Simulation summary

[r²SCAN] tetragonal barium peroxide (space group I4/mmm), Al_{O}, substitution level 1/32: calculated largest spacing between adjacent energy levels near the Fermi level = 2.083 eV, calculated gap between the highest occupied and lowest unoccupied levels = 0.000 eV
[HSE06] fergusonite LaNbO4 (space group C2/c), V substituting for Nb, 1 in 4: calculated largest spacing between adjacent energy levels near the Fermi level = 4.854 eV, calculated gap between the highest occupied and lowest unoccupied levels = 4.854 eV [lab value: LaNbO4 (C2/c): optical gap 4.35 eV (from a fit that allows for excitons, at an unstated temperature, by diffuse reflectance, on a powder)]